First-principles data

Formula & Space group & System & expt. & Theory & V/N [Å^3/atom] \\
\hline
cubic lead telluride & Fm3̄m & - & volume = 33.61 Å³/atom (298 K, diffraction) & PET-MAD-S 1.6 (machine-learned potential) & 35.2 \\
P2-sodium cobalt oxide & - & - & - & MACE-MPA-0 (machine-learned potential) & 10.1 \\
orthorhombic BiO₂PSe₂ & Cmmm & - & - & MACE-MPA-0 (machine-learned potential) & 19.4 \\
hexagonal tin dioxide & P6₂22 & - & SnO2 (P42/mnm): volume = 11.97 Å³/atom (diffraction) & MACE-MPA-0 (machine-learned potential) & 23.0 \\
orthorhombic ordered CdS₀.₄Se₀.₄Te₀.₂ & Imm2 & - & - & GGA-PBEsol & 27.8 \\
rhombohedral AlNi₂SbTi₂ & R3m & (0001) biaxial strain, ε = -0.8% & - & PET-OMat-S (machine-learned potential) & 16.4 \\
monoclinic barium bismuthate & C2/m & (010) biaxial strain, ε = +1.2% & unstrained BaBiO3 (C2/m): volume = 16.35 Å³/atom (diffraction) & r²SCAN & 16.9 \\
CoRh2 & Fm-3m & - & - & GGA-PBEsol & 14.6 \\